DFT results

fluorite-type SnO2 (Fm-3m) | BLYP | DOS near EF (about ±0.2 eV) 0.025 states/eV per atom | ΔE relative to the rutile structure 270.8 meV per atom
InAlPAs (P3m1), +2.4% biaxial strain in the (0001) plane, other dimensions held | GLLB-SC | theoretical Eg 1.92 eV
rosiaite-type PbSb2O6 | DFT (LDA) | volume 14.3 Å3/atom; vs experimental value: volume = 14.54 Å³/atom (diffraction)
rhombohedral HfZr2B6 (R-3m) | PET-OMAD-S (machine-learned potential) | volume 10.0 Å3/atom
trigonal InGaN2 (P3m1), lattice parameters set to InAlN2 values | DFT-PBE (remark: without LO-TO splitting) | ω_max(Γ) 662 cm⁻¹
cuprite (Cu2O), +1% [001] uniaxial strain | DFT-r2SCAN | volume 12.9 Å3/atom; vs experimental value: unstrained Cu2O (Pn-3m): volume = 12.96 Å³/atom (diffraction)
zinc blende GaP (F-43m) | DFT-PBEsol | bulk modulus B0 85 GPa; vs experimental value: bulk modulus = 88.7 GPa (zincblende)
β-Lu2Si2O7 | DFT (LDA) | theoretical Eg 4.63 eV; vs experimental value: optical gap = 7.15 eV (10 K, exciton peak in synchrotron VUV luminescence excitation)
cubic LaYSn6 (Fm-3m) | DFT-PBEsol | bulk modulus B0 64 GPa
trigonal BaMg2Sb2 (P-3m1), lattice parameters set to BaMg2Bi2 values | DFT (LDA) | theoretical lowest direct band-gap energy E_dir 1.408 eV
rutile IrO2, (001) plane strained biaxially by +2.4%, remaining dimensions unchanged | SevenNet-l3i5 (machine-learned potential) | strain energy 19.82 meV per atom | half-trace of the in-plane stress tensor (compression negative) 11.35 GPa
trigonal WSi3C4 (P3m1) | PET-OMAD-S (machine-learned potential) | bulk modulus B0 220 GPa
cubic CoCuAl2 (Fm-3m) | DFT-r2SCAN | bulk resistivity at room temperature 10.0 μΩ·cm
tetragonal Hf2ZrC3 (I4/mmm) | DFT (LDA) | DOS near EF (about ±0.2 eV) 0.133 states/eV per atom
2H-SiC (P63mc), +1.5% equibiaxial strain in (10-10) | PET-OMAD-S (machine-learned potential) | strain energy 7.478 meV per atom | half-trace of the in-plane stress tensor (compression negative) 7.558 GPa
rock salt ZrC | DFT-r2SCAN | DOS near EF (about ±0.2 eV) 0.134 states/eV per atom | GH 172.4 GPa | E_VRH 414.1 GPa | C11 474.3 GPa | C12 109.1 GPa | C44 165.9 GPa; vs experimental value: shear modulus = 163.5 GPa (isotropic average), Young's modulus = 407 GPa (cubic, 293 K, polycrystal average from single-crystal data), C11 = 470 GPa (roughly, at room temperature, from phonon dispersion curves), C12 = 98.7 GPa (rock salt, single crystal), C44 = 159.3 GPa (rock salt, single crystal)
delta-Al3Ni2 | DFT-PBEsol | formation energy -0.63 eV/atom; vs experimental value: formation enthalpy = -67.5 kcal/mol (298 K)
Ti2GaC MAX phase (P63/mmc), lattice parameters set to Ti2AlC values | DFT-PBEsol | bulk resistivity at room temperature 14.2 μΩ·cm
Na2HgO2 (I4/mmm), at 2.5 GPa | PET-OMAD-S (machine-learned potential) | Tr(κL)/3 at 300 K 6.788 W m⁻¹ K⁻¹ | lattice contribution to the thermal conductivity normal to the c axis at 300 K 6.538 W m⁻¹ K⁻¹ | c-axis component of the lattice thermal conductivity tensor at 300 K 7.289 W m⁻¹ K⁻¹ | directionally averaged lattice thermal conductivity at 300 K without isotope scattering 6.834 W m⁻¹ K⁻¹
rhombohedral InAlN2 (R3m) | LAK | harmonic mean of the directional hole effective masses 0.502 m_0
rock-salt CaTe (Fm-3m), -1% biaxial strain in the (001) plane | PBE+D3(BJ) | theoretical lowest direct band-gap energy E_dir 2.491 eV
wurtzite MgSe (P63mc), +2% equibiaxial strain in (0001) | PBE0@PBE | theoretical lowest direct band-gap energy E_dir 3.998 eV; vs experimental value: unstrained MgSe (zinc blende, F-43m): band gap = 4.05 eV (300 K)
Al (Fm-3m), -1% biaxial strain in the (110) plane | DFT-r2SCAN (remark: doubtful: the k-mesh, or the interpolation on it, may be too coarse) | bulk resistivity at room temperature 2.0 μΩ·cm; vs experimental value: unstrained Al (Fm-3m): resistivity = 2.67 μΩ cm (bulk)
orthorhombic Sr2Si (Pnma) | DFT-PBEsol | volume 32.1 Å3/atom; vs experimental value: volume = 33.35 Å³/atom (diffraction)
cubic TiCoBi (F-43m) | DFT (LDA) | harmonic mean of the directional hole effective masses 0.673 m_0 | GH 59.31 GPa | E_VRH 157.0 GPa | C11 263.0 GPa | C12 90.36 GPa
zinc blende GaAs, +1.5% [110]/[001] shear strain | PET-OMat-S+D3(BJ) (machine-learned potential) | strain energy 0.894 meV per atom | τ 0.796 GPa
tetragonal In2BAsSb2 (I-4m2) | DFT-r2SCAN | DOS near EF (about ±0.2 eV) 0.058 states/eV per atom
delafossite ScCuO2 (R-3m) | PBE0 | theoretical lowest direct band-gap energy E_dir 4.386 eV; vs experimental value: optical gap = 3.88 eV (3-layer polytype, powder, UV-vis absorption spectra)
Ag2Sn (Fm-3m) | DFT-PBEsol | DOS near EF (about ±0.2 eV) 0.382 states/eV per atom | Fermi velocity averaged over the Fermi surface 11.45 10⁵ m/s
rhombohedral MgCN2 (R-3m) | DFT-PBEsol | electron effective mass 0.95 m_0
hexagonal NaSnN (P63mc) | PET-OMAD-S (machine-learned potential) | volume 17.4 Å3/atom; vs experimental value: volume = 17.44 Å³/atom (220 K, diffraction)
rock-salt CaSe (Fm-3m) | DFT-PBEsol | harmonic mean of the directional hole effective masses 0.378 m_0 | GH 35.04 GPa | E_VRH 85.98 GPa | C11 119.6 GPa | C12 18.88 GPa